First-principles data

MgRb2GeTe4 [I-42m] by r2SCAN+rVV10 => shear modulus 12 GPa, Young's modulus 30 GPa
MgHgTe2 [I-42d] by HSE06 => formation energy -0.65 eV per atom
La2Ni2Te [P-6m2] by r2SCAN+rVV10 => formation energy -0.85 eV per atom
Al16Ru7Zr6 [Fm-3m] by PBEsol, quasi-harmonic to first order => mean linear thermal expansion at 300 K by PBEsol 9.1 10⁻⁶/K, mean linear thermal expansion from 300 to 1000 K by PBEsol 9.8 10⁻⁶/K, mean Grüneisen parameter at 300 K by PBEsol 1.75, thermal pressure coefficient at 300 K by PBEsol 4.18 MPa/K
RhNiTeO6 [P42nm] by PBEsol+U, of the electrons alone, at long wavelengths => birefringence 0.195, refractive index 3.133
W7Ti [R-3m], (10-17) facet by r2SCAN+rVV10 => work function 4.10 eV
Al2HgTe4 [I-4] by r²SCAN => volume 32.9 Å³ per atom
malayaite (SnCaSiO5) by Boltzmann equation in the hybrid HSE06 => mean width of the phonons, as a share of their frequency, in HSE06 at 300 K 10.5 %
LuAuO2 [R-3m] by an optimally tuned hybrid (PBE-based) => tuned share of exact exchange at short range 31.9 %, spread of the Wannier function that it's tuned on 1.32 Å²
NiCo3 [P63/mmc] by G₀W₀@PBEsol => lifetime of electrons at 2 eV by G0W0 from PBEsol 3.0 fs, inelastic mean free path of electrons at 2 eV by G0W0 from PBEsol 2.8 nm, inelastic mean free path of electrons at 5 eV by G0W0 from PBEsol 1.3 nm, lifetime of holes at 2 eV by G0W0 from PBEsol 2.5 fs, inelastic mean free path of holes at 2 eV by G0W0 from PBEsol 0.5 nm, ratio of majority to minority electrons' paths at 2 eV by G0W0 from PBEsol 9.4
BiO2 [C2/c] by r²SCAN => bulk modulus 79 GPa
BaAl2Sb2O7 [R32] by Boltzmann equation in the hybrid HSE06 => share of the lattice thermal conductivity that is tunnelling between modes at 300 K by the Boltzmann equation in HSE06 6.00 %, ratio of the best direction's lattice thermal conductivity to the worst's at 300 K by the Boltzmann equation in HSE06 1.59, lattice thermal conductivity in HSE06 at 300 K in the worst direction 1.98 W/(m K), mean width of the phonons, as a share of their frequency, at 300 K by the Boltzmann equation in HSE06 2.00 %, mean lattice thermal conductivity at 300 K by the Boltzmann equation in HSE06 2.77 W/(m K)
CdZr3O [Cmcm] by r²SCAN => volume 18.2 Å³ per atom
Lu2W3O12 [Pbcn] by r2SCANh => formation energy -2.82 eV per atom
PtLuLa [P4/nmm] by r2SCAN+D4 => volume 26.5 Å³ per atom
PtCaTeO6 [P312] by r²SCAN => net magnetic moment 0.00 μB per atom
Sc2O3 [R-3c] by HSE06 => calculated least direct gap 6.18 eV [measured: Sc2O3 (Ia-3): band gap = 6.0 eV (approximate)]
CuCo2Ge2 [Pmma], (011) facet by r²SCAN => surface energy 1.53 J/m²
Sc2SiTe [R-3m] by the bands' velocities (r2SCAN, with PBEsol's spin-orbit correction) => plasma energy in r2SCAN 2.34 eV
InTi4C2 [Cmcm] by r²SCAN => shear modulus 103.1 GPa, Young's modulus 256 GPa
TlTi3N [Cmcm], (001) facet by r²SCAN => surface energy 1.85 J/m²
ilmenite TiCdO3 by HSE06 => calculated band gap 4.66 eV [measured: TiCdO3 (R-3): band gap = 4.0 eV (film, 151.04 nm, UV-Vis transmission)]
ZnNaSb2 [Pmmn] by r2SCAN+rVV10 => calculated band gap 0.00 eV
Cu3AsS4 [Pmn21] by HSE06 => calculated band gap 1.29 eV [measured: band gap = 1.24 eV]
BeZn3S4 [R3m] by HSE06+D3 => calculated least direct gap 3.92 eV, density 3.87 g/cm³, energy above competing phases 46 meV/atom
CrPtSbO6 [P42nm] by r2SCAN+U (remark: without scattering by spins) => lattice thermal conductivity along a at 300 K by the Boltzmann equation in r2SCAN+U 30.52 W/(m K), lattice thermal conductivity along b at 300 K by the Boltzmann equation in r2SCAN+U 30.52 W/(m K), lattice thermal conductivity along c at 300 K by the Boltzmann equation in r2SCAN+U 42.93 W/(m K), lattice thermal conductivity in its best direction at 300 K by the Boltzmann equation in r2SCAN+U 42.93 W/(m K), mean lattice thermal conductivity with one isotope of each element at 300 K by the Boltzmann equation in r2SCAN+U 35.08 W/(m K)
Bi3Ca9N2 [P-3m1], (0001) facet by r²SCAN => surface energy 0.63 J/m²
Pd5Co [Cmmm], (010) facet by r²SCAN => work function 4.90 eV
ordered Mg0.2Zn0.8Ag [P4/mmm], (105) facet by r²SCAN => work function 4.52 eV
PdMgSr [Pnma] by r2SCAN, for the best-conducting or the mean polarisation => energy of the lowest plasmon for the best-conducting or the mean polarisation 6.98 eV
Mg2BaO3 [Cmc21] by HSE06 => calculated least direct gap 5.14 eV, calculated band gap with spin-orbit coupling 5.04 eV, density 4.30 g/cm³, energy above competing phases 76 meV/atom
skutterudite Ir2Sn3S3 [R-3] by r²SCAN => lattice thermal conductivity along a at 300 K by the Boltzmann equation in r2SCAN 9.32 W/(m K), lattice thermal conductivity along b at 300 K by the Boltzmann equation in r2SCAN 9.32 W/(m K), lattice thermal conductivity along c at 300 K by the Boltzmann equation in r2SCAN 11.19 W/(m K), free path beyond which half of the heat is carried at 300 K by the Boltzmann equation in r2SCAN 239.7 nm, mean lattice thermal conductivity with one isotope of each element at 300 K by the Boltzmann equation in r2SCAN 10.07 W/(m K), share of the heat-carrying phonons' scattering that is by four-phonon collisions at 300 K by the Boltzmann equation in r2SCAN 2.8 %